| Crystal | Symmetry | System | Functional | Remark | Result | experiment |
|---|---|---|---|---|---|---|
| tetragonal BAl2P2As | I-4m2, no. 119 | - | DFT-PBE | - | formation energy per atom -0.25 eV per atom | - |
| cubic AlGa2 | Fm-3m, no. 225 | - | DFT-PBEsol | - | C11 61.68 GPa; C12 56.73 GPa; C44 -3.04 GPa; Drude plasma energy ħω_p averaged over directions 9.523 eV; direction-averaged ρλ 7.482 10⁻¹⁶ Ω m² | - |
| tetragonal Al2AsSb | P-4m2, no. 115 | -1% biaxial strain in the (001) plane | rSCAN | - | lowest q = 0 optical phonon frequency ν_opt (minus sign if imaginary) 85.45 cm^-1 | - |
| InSb-I | - | at 4 GPa | DFT-PBE | - | calculated band gap E_g 0.00 eV | InSb (sphalerite, F-43m) at ambient pressure: band gap = 0.17 eV (300 K, direct) |
| body-centered cubic Nb | - | at 15 GPa | GFN1-xTB (tight binding) | - | V/N 17.2 Å3/atom | Nb (Im-3m) at ambient pressure: volume = 18.56 Å³/atom (diffraction) |
| tetragonal In2GaAlN4 | P-42m, no. 111 | - | DFT (LDA) | - | formation energy per atom -0.64 eV per atom | - |
| nickeline (NiAs) | P63/mmc | at 10 GPa | DFT-PBEsol | - | cell length a 3.531 Å; lattice parameter c 4.850 Å; density 8.474 g/cc; avg. NN distance r_NN 2.372 Å; shortest As nearest-neighbour distance 2.372 Å; distance from As to its farthest first-shell neighbor 2.372 Å | NiAs (NiAs type, P63/mmc) at ambient pressure: a = 3.6, c = 5 Å; NiAs (niccolite, P63/mmc) at ambient pressure: density = 7.5 g/cm³ (specific gravity of natural mineral) |
| antifluorite Li2Te | - | at 1.5 GPa | WC | - | V/N 21.8 Å3/atom | Li2Te (Fm-3m) at ambient pressure: volume = 22.93 Å³/atom (diffraction) |
| hexagonal SiGe | P-6m2, no. 187 | +1.2% biaxial strain in the (0001) plane | GFN1-xTB (tight binding) | - | calculated smallest valence-to-conduction band gap at the same k-point 0.959 eV | - |
| delafossite AgInO2 | R-3m, no. 166 | +1% biaxial strain in the (0001) plane, other dimensions held | DFT-PBEsol | - | strain energy 1.703 meV atom⁻¹; mean in-plane normal stress in the tension-positive convention 2.371 GPa | - |
| zinc-blende ZnSe | F-43m, no. 216 | - | vdW-DF-cx | - | V/N 23.3 Å3/atom | volume = 22.55 Å³/atom (diffraction) |
| rhombohedral NaNGeO | R3m, no. 160 | - | DFT (LDA) | doubtful: the gap is so narrow that the bands may be inverted | CBM effective mass 0.21 m_e | - |
| B11 ZrAg | P4/nmm, no. 129 | - | DFT (r2SCAN) | - | V/N 20.0 Å3/atom | volume = 19.85 Å³/atom (diffraction) |
| ZrO2 | P42/nmc | +3% biaxial strain in the (001) plane | PET-OMat-S (machine-learned potential) | - | V/N 12.1 Å3/atom | unstrained ZrO2 (P42/nmc): volume = 11.13 Å³/atom (diffraction) |
| fluorite CdF2 | - | on the lattice of CaF2 | DFT-PBEsol | - | avg. NN distance r_NN 2.349 Å; average distance from the Cd site to its 8 nearest neighbors 2.349 Å | - |
| AlB2N3 | I-4m2 | - | HSE06@PBE | - | calculated band gap E_g 4.55 eV | - |
| CaMg2Sb2 | P-3m1 | -1% biaxial strain in the (0001) plane | PET-OMat-S (machine-learned potential) | - | strain energy 1.667 meV atom⁻¹; mean in-plane normal stress in the tension-positive convention -0.936 GPa | - |
| ZrSiC2 | P3m1 | +2.4% uniaxial strain along [11-20], other dimensions held | DFT (r2SCAN) | doubtful | m_h* (harmonic average over directions) 0.356 m_e | - |
| alpha-GeTe | R3m | +2.4% biaxial strain in the (0001) plane | DFT-PBE | - | strain energy 8.113 meV atom⁻¹; mean in-plane normal stress in the tension-positive convention 1.988 GPa | - |
| cubic Cu | Fm-3m, no. 225 | - | SCAN | - | N(E) within ~0.2 eV of E_F 0.285 states/eV per atom; average Fermi velocity 11.43 10⁵ m/s | - |
| TiInN2 | P4/nmm | 2 + 2 superlattice | PBEsol+SOC | - | calculated band gap E_g 0.00 eV | - |
| YNi2B2C | I4/mmm | - | DFT (LDA) | - | V/N 10.2 Å3/atom | - |
| cubic TaNbMo2 | Fm-3m, no. 225 | - | DFT-PBEsol | - | Debye temperature (elastic) 365.0 K | - |
| alpha-Pt2Si | - | - | DFT-PBEsol | - | N(E) within ~0.2 eV of E_F 0.249 states/eV per atom; average Fermi velocity 10.55 10⁵ m/s; modulus of rigidity (Hill average) 68.69 GPa; E_Hill 187.5 GPa; C11 315.3 GPa; C12 218.4 GPa | - |